{"compound": "NaCl-type calcium sulfide", "system": "+1.5% biaxial strain in the (001) plane", "method": "PBEsol on HSE06 bands + SOC", "isotropic average of the electron mobility at T = 300 K [cm² V⁻¹ s⁻¹]": 70.09, "electron mobility μn (avg. in strained plane, T = 300 K) [cm² V⁻¹ s⁻¹]": 72.72, "μe at 300 K (⊥ strained plane) [cm² V⁻¹ s⁻¹]": 64.84}
{"compound": "NaHF2", "space_group": "R-3m", "method": "r2SCAN+D3(BJ)", "remark": "doubtful: it includes the strain energy of another functional's geometry", "formation energy [eV/atom]": -2.4, "lab value": "formation enthalpy -920.5 kJ/mol (298.15 K, evaluated thermochemical table)"}